First-principles data

formula & space group & case & measured & theory & remark & result \\
\hline
SbTeCl & C2/m & with the lattice vectors of SbSeCl & - & HSE06+D3(BJ) & doubtful: the gap is so narrow that the bands may be crossed or inverted & calculated smallest direct gap 1.189 eV \\
HfO2 & P42/nmc & +1.5% uniaxial strain along [001] & unstrained HfO2 (monoclinic, P21/c): smallest direct gap 5.61 eV (powder, 300 K, diffuse reflectance) & HSE & - & calculated smallest direct gap 6.457 eV; energy relative to the unstrained cell 2.052 meV/atom; uniaxial stress, positive in tension 4.350 GPa \\